DFT results

Formula & Space group & Case & experiment & Theory & Remark & Result \\
\hline
Fe3Ni5 & R-3m, no. 166 & - & - & DFT-PBEsol & - & total magnetic moment per atom 1.33 μ_B/atom \\
SnZn4SeTe4 & I4/mmm, no. 139 & - & - & PET-MAD-S 1.6 (machine-learned potential) & - & heat of formation -0.29 eV/atom \\
TeAsI & P3m1, no. 156 & - & - & PET-MAD-S 1.6+D3(BJ) (machine-learned potential) & - & wavenumber of the lowest-lying optical phonon at the Brillouin zone centre (negative if imaginary) 67.36 cm⁻¹ \\
Rh5Co & P-3m1, no. 164 & biaxially strained by +1% in the (0001) plane & - & DFT-HSE06 & - & computed E_gap 0.00 eV \\
RbNaPo & P4/nmm, no. 129 & - & - & PET-MAD-S 1.6 (machine-learned potential) & - & C44 7.65 GPa; Poisson's ratio νH in the Hill approximation 0.272; aggregate compressional wave velocity VP 2.379 km s⁻¹; S-wave velocity of the polycrystalline material 1.332 km s⁻¹; θD from elastic constants 129.7 K \\
lanthanum titanium trioxide (LaTiO3) & Imma, no. 74 & lattice fixed to that of LaGaO3 & unstrained LaTiO3 (Pnma): band gap 0.2 eV (300 K, optical conductivity) & DFT-HSE06 & - & computed E_gap 0.00 eV \\
Co4Ag3Al & Cm, no. 8 & non-spin-polarized & - & optB88-vdW & - & density of states N(E) averaged over approximately EF ± 0.2 eV 1.408 states/eV per atom \\
LiCrTe2 & R-3m, no. 166 & - & LiCrTe2 (P-3m1): ordered moment 3.09 μB (for Cr, 1.8 K, neutron powder diffraction) & DFT-r2SCAN & - & largest atomic spin magnetic moment 3.308 μ_B \\
Ag2AuSn & P3m1, no. 156 & - & - & DFT-PBEsol & doubtful & average electron speed at the Fermi level 11.02 10⁵ m/s \\
Ga3Al3N4As2 & P3m1, no. 156 & lattice fixed to that of Ga3Al3N4P2 & - & DFT-r2SCAN & - & average distance from each atom to its closest neighbor 1.997 Å; average distance from the As site to its 4 nearest neighbors 2.304 Å \\
Cd3HgS3Se & P4/mmm, no. 123 & - & - & DFT (LDA) & - & heat of formation -0.46 eV/atom \\
Cu3TeS3F & R3m, no. 160 & - & - & DFT-r2SCAN & - & incompressibility 68 GPa \\